First-principles data

rhombohedral LaGaO3 (space group No. 167), P = 10 GPa by HSE06 -> cell volume per atom 11 Å3/atom [experiment: LaGaO3 (R-3c) at ambient pressure: volume 11.91 Å³/atom (diffraction)]
K2TaNbO6 (space group Imm2) by r2SCAN -> a-axis length 5.675 Å, lattice constant b 7.960 Å, cell parameter along the c axis 5.687 Å, density 5.793 g/cm3, mean distance to the closest neighbouring atom 2.095 Å